First-principles data

CsLiFeS2 [Cmme, #67], P-for-S substitution, 1 in every 12 substituted by hybrid DFT (HSE06) (remark: doubtful: the cells may be in different spin or electronic states, so their differences needn't come from the stated change) -> computed largest gap near E_F 1.250 eV
Al6P2As3Sb [Pm, #6], S-for-P substitution (site 2 of 2), 1 in every 8 substituted by optB86b-vdW -> computed largest gap near E_F 0.650 eV, computed gap between the highest occupied and lowest unoccupied levels 0.000 eV
HgZn3Se3Te [Pm], S substituting for Se (next to 1 Hg and 3 Zn), 16.7% S by TPSS -> computed largest gap near E_F 0.306 eV, computed gap between the highest occupied and lowest unoccupied levels 0.306 eV
ordered CdS0.75Se0.125Te0.125 [R3m, #160], neutral missing S atom (site 6 of 6), supercell of 48 atoms by hybrid DFT (HSE06) -> computed largest gap near E_F 0.784 eV, computed gap between the highest occupied and lowest unoccupied levels 0.784 eV
chalcopyrite copper indium disulfide [I-42d, #122] by hybrid DFT (HSE06) -> computed largest gap near E_F 1.290 eV, computed gap between the highest occupied and lowest unoccupied levels 1.290 eV; vs experimental value: band gap = 1.55 eV (chalcopyrite)
KCu2NbSe4 [Pm, #6], Cd-for-Cu substitution (site 2 of 2), 1 in every 8 substituted by hybrid DFT (HSE06) -> computed largest gap near E_F 1.361 eV, computed gap between the highest occupied and lowest unoccupied levels 0.756 eV, net spin magnetic moment per cell 1 Bohr magnetons, maximum atom-resolved spin moment 0.600 Bohr magnetons
copper(II) orthovanadate (Cu3V2O8) [P2_1/c, #14], Ta-for-vanadium substitution, 1 in every 4 substituted by hybrid DFT (HSE06) (remark: not the ground state) -> computed largest gap near E_F 2.756 eV, computed gap between the highest occupied and lowest unoccupied levels 2.756 eV, net spin magnetic moment per cell 6 Bohr magnetons, maximum atom-resolved spin moment 0.750 Bohr magnetons; vs experimental value: undoped Cu3V2O8 (P-1): band gap = 2.18 eV (powder, diffuse reflectance)
Pb4SnZnTe6 [P1, #1], neutral missing Pb atom (site 2 of 4), supercell of 36 atoms by hybrid DFT (HSE06) -> computed largest gap near E_F 0.584 eV, computed gap between the highest occupied and lowest unoccupied levels 0.000 eV
RbCdCO3F [P-6c2], Na substituting for Rb, 1 in 6 by DFT (r2SCAN) -> computed largest gap near E_F 3.631 eV, computed gap between the highest occupied and lowest unoccupied levels 3.631 eV; vs experimental value: undoped RbCdCO3F (P-6c2): band gap = 5.35 eV (optical absorption edge)
ordered Mg0.25Hg0.75Te [Pmn2_1, #31] by hybrid DFT (HSE06) -> computed largest gap near E_F 0.849 eV, computed gap between the highest occupied and lowest unoccupied levels 0.849 eV
La2W2O9 [P-1], Mo substituting for La (site 1 of 2), 1 in 4 by DSH -> computed largest gap near E_F 3.643 eV, computed gap between the highest occupied and lowest unoccupied levels 3.643 eV, net spin magnetic moment per cell 3 Bohr magnetons, maximum atom-resolved spin moment 1.830 Bohr magnetons
ordered Si0.5Ge0.4Sn0.1 [Cm, #8], neutral Sn on the Ge site (next to 2 Ge, 1 Si and 1 Sn), supercell of 30 atoms by hybrid DFT (HSE06) -> computed largest gap near E_F 0.751 eV, computed gap between the highest occupied and lowest unoccupied levels 0.751 eV